Calculated properties

formula; space group; case; method; remark; theoretical band gap [eV]; observed
Nb6Cu7; R-3m; -; DFT (PBEsol); -; 0.00; -
In5P2As3; I-4m2; (100) surface, 8.5 Å film; HSE06 hybrid DFT; -; 1.58; In5P2As3 (alloy, F-43m): band gap 0.79 eV (film, 77 K, photoluminescence)
copper sesquioxide; Fdd2; -; r2SCAN+D3(BJ); doubtful: it relaxed to a cell whose proportions differ from the given one's by over 8%; 0.41; -
strontium dioxide(100) surface; Immm; 14.7 Å thick layer; HISS; -; 4.11; -
Rh2CuAl; Fm-3m; -; WC; -; 0.00; -
MgLaPdSi2(100) surface; I-4m2; 12.5 Å thick layer; r2SCAN+D3(BJ)-ATM+SOC; -; 0.00; -
distrontium silicate(110) surface; P21/m; 7.7 Å thick layer; HSE06 hybrid DFT; -; 3.77; -
ThOI2; R3m; 2D sheet, 2 ML; TASK; -; 2.58; -
Ag2TcI6; R-3; 2D sheet, 2 ML; rVV10; -; 0.00; -
Cu2InAlTe4(100) surface; I-4; 15.2 Å thick layer; HISS+SOC; -; 1.85; -
TaI3Br; C2/m; -; r2SCAN+D3(BJ); -; 0.57; -
Ir7NiSn4; C2/m; -; HSEsol; -; 0.00; -
Ba2As; I4/mmm; -; HSE06 hybrid DFT; -; 0.00; -
Zn3CuO4; Pm-3m; -; PBEsol+DMFT; -; 2.73; -
Pt3Ni2Al(010) surface; Cmmm; 5.8 Å thick layer; HSE06 hybrid DFT; -; 0.00; -
ZnSn2Bi(11-20) surface; R3m; 4.4 Å thick layer; HSE06 hybrid DFT; -; 0.00; -